Simulation summary

Na2AsPS4 [#1], -1% [001] uniaxial strain by DFT (r2SCAN) (remark: without LO-TO splitting) => highest-frequency Γ mode without LO–TO splitting 512 cm^-1
trirutile MgTa2O6, +1.6% [110] uniaxial strain by hybrid DFT (HSE06) => calculated VBM–CBM gap 4.42 eV; vs measured: MgTa2O6 (P42/mnm): optical gap = 4.28 eV (at an unstated temperature, from the absorption edge in transmission, on a single crystal)
Au2AgIn2Sn [#115], -1.5% (001) biaxial strain by DFT (PBEsol) => cell volume per atom 22.5 A^3/atom
VZn2Ga [P4/mmm] by DFT (PBEsol) => lowest Γ-point phonon frequency excluding acoustic modes (imaginary reported as negative) 159.8 cm^-1, phonon resistivity ρ_ph perpendicular to c at T = 300 K 7.945 uOhm cm, phonon-limited electrical resistivity ρ_c at 300 K 8.703 uOhm cm, electron-phonon coupling constant λ 0.109, electronic mean free path ℓ at 300 K 21.21 nm
Hf3GeO8 [Pmmm] by DFT (PBEsol) => lowest Γ-point phonon frequency excluding acoustic modes (imaginary reported as negative) 55.12 cm^-1, relative permittivity ε_r (electronic contribution, averaged over directions) 4.911, n_avg (long-wavelength limit, mean over directions) 2.216
MoFe3Si2 [#123], uniaxial strain ∥ [001]: +1.6%, transverse dimensions constant by HISS => lowest Γ-point phonon frequency excluding acoustic modes (imaginary reported as negative) 142.1 cm^-1
ZrGaAl [#129] by vdW-DF-cx => cell volume per atom 17.7 A^3/atom
Hf2Nb2PdIn [#6] by PET-OMat-S (machine-learned potential) => frequency of the highest optical mode at Γ in the computed cell 202.5 cm^-1
MgY2S3 [#164] by DFT (PBEsol) => mean density of states in a window of roughly ±0.2 eV centred on E_F 0.275 states/eV per atom, Voigt–Reuss–Hill shear modulus 48.52 GPa, E_VRH 123.4 GPa, single-crystal elastic constant C11 147.7 GPa, single-crystal elastic constant C12 51.29 GPa, single-crystal elastic constant C13 68.72 GPa
Ga5As3Sb2 [#119], using the In5As3Sb2 cell parameters by revPBE0 => calculated VBM–CBM gap 0.48 eV; vs measured: GaAs0.6Sb0.4 (alloy, F-43m): band gap = 0.95 eV (298 K, E0 transition; flash-evaporated films and bulk samples, optical measurement)
MgLu2IrO6 [R-3] by vdW-DF => heat of formation -2.73 eV per atom
NSe2O [#2], 2 GPa by HSE06+D3(BJ) (remark: without LO-TO splitting) => highest-frequency Γ mode without LO–TO splitting 906 cm^-1
Ge3Si [P-3m1] by DFT (r2SCAN) (remark: without LO-TO splitting) => highest-frequency Γ mode without LO–TO splitting 474 cm^-1
Sr2CdAu [Amm2], on the lattice of Sr2MgAu by HSEsol => mean density of states in a window of roughly ±0.2 eV centred on E_F 0.610 states/eV per atom, mean carrier speed at the Fermi energy 4.684 10⁵ m/s
MnFe2Co [R-3m] by MEAM (force field) => bulk modulus K 176 GPa
Ga [R-3m] by DFT (r2SCAN) => lowest Γ-point phonon frequency excluding acoustic modes (imaginary reported as negative) 47.02 cm^-1